PBE+D3(BJ) run on monoclinic Bi3Sb5 (Cm), Cm order with 58% unlike pairs finished: atomic volume = 32.3 Å³ per atom
SevenNet-0 (machine-learned potential) run on tetragonal SnWO5 (I4mm), at 20 GPa finished: atomic volume = 14.8 Å³ per atom
PET-OMat-S+D3(BJ) (machine-learned potential) run on monoclinic Cu2ScAlO4 (C2/m) finished: atomic volume = 11.3 Å³ per atom
PET-MAD-S 1.6 (machine-learned potential) run on tetragonal Al3SbAs2 (I-4m2) finished: atomic volume = 25.0 Å³ per atom
PBE run on B2 IrAl, at 8 GPa finished: atomic volume = 13.3 Å³ per atom
PBEsol run on tetragonal Ag3Ni3Sn2 (P-4m2) finished: atomic volume = 15.1 Å³ per atom
PBE run on Ta2V3Mo3 (Pmm2) finished: atomic volume = 15.5 Å³ per atom
PET-OMAD-S (machine-learned potential) run on monoclinic ordered GaP0.8As0.2 (Cm) finished: atomic volume = 20.6 Å³ per atom
rigid-ion Morse (force field) run on monoclinic TiGeO4 (P21/c), -4.5% uniaxial strain along [100] finished: atomic volume = 9.7 Å³ per atom
PBEsol run on monoclinic TiPt7Si8 (Pm) finished: atomic volume = 14.9 Å³ per atom
PBEsol run on cubic K3ScCl6 (Fm-3m) finished: atomic volume = 30.7 Å³ per atom
LDA run on tetragonal YTi2Pb2Sb (P4mm), at 2 GPa finished: atomic volume = 24.0 Å³ per atom
PBE run on hexagonal MnPtGe (P-62m) finished: atomic volume = 15.5 Å³ per atom
SevenNet-l3i5 (machine-learned potential) run on Mg2TiMnO6 (P4/mmm) (remark: not the ground state) finished: atomic volume = 10.9 Å³ per atom
PBE run on orthorhombic PdAg5Sn2 (Pmm2), +1% biaxial strain in the (100) plane finished: atomic volume = 19.0 Å³ per atom
rigid-ion Morse (force field) run on tetragonal Ba2TiSnO6 (P4/mmm), -2.4% uniaxial strain along [001] finished: atomic volume = 13.3 Å³ per atom
PBEsol run on tetragonal ordered InSb0.5As0.5 (I-42d) finished: atomic volume = 31.3 Å³ per atom
PBEsol run on hexagonal CoCu (P-6m2) finished: atomic volume = 10.9 Å³ per atom
AM05 run on trigonal Ca3P2As4I4 (P3m1) finished: atomic volume = 33.4 Å³ per atom
GFN1-xTB (tight binding) run on trigonal W4S3Se4Te (P3m1), at 1 GPa finished: atomic volume = 17.8 Å³ per atom
GFN1-xTB (tight binding) run on tetragonal ordered InP0.5As0.5 (P-4m2) finished: atomic volume = 27.2 Å³ per atom
LDA run on orthorhombic Ni2OSBr2 (Pmm2) finished: atomic volume = 17.4 Å³ per atom
r2SCAN run on GaP finished: atomic volume = 20.2 Å³ per atom; vs observed: volume 20.24 Å³/atom (diffraction)
EAM (force field) run on tetragonal Ni7Au (P4/mmm), -3% biaxial strain in the (001) plane finished: atomic volume = 11.3 Å³ per atom
LDA run on Ge3SiC2 (P3m1), at 1 GPa finished: atomic volume = 14.3 Å³ per atom
MACE-MPA-0 (machine-learned potential) run on monoclinic ordered Zr0.25Ti0.75O2 (P2/m) finished: atomic volume = 11.3 Å³ per atom
PBE run on rock-salt TiC (Fm-3m) finished: atomic volume = 10.2 Å³ per atom; vs observed: volume 10.13 Å³/atom (diffraction)
PET-MAD-S 1.6 (machine-learned potential) run on ZrHfO4 (P-4m2), +2% biaxial strain in the (001) plane finished: atomic volume = 11.6 Å³ per atom
PBEsol run on rhombohedral AgTaP2 (R-3m) finished: atomic volume = 16.5 Å³ per atom
PET-MAD-S 1.6 (machine-learned potential) run on InGaNAs (P3m1) finished: atomic volume = 19.0 Å³ per atom
r2SCAN run on cubic CdSrHg2 (Fm-3m) finished: atomic volume = 26.3 Å³ per atom
PBEsol run on B2 RhAl (Pm-3m) finished: atomic volume = 13.3 Å³ per atom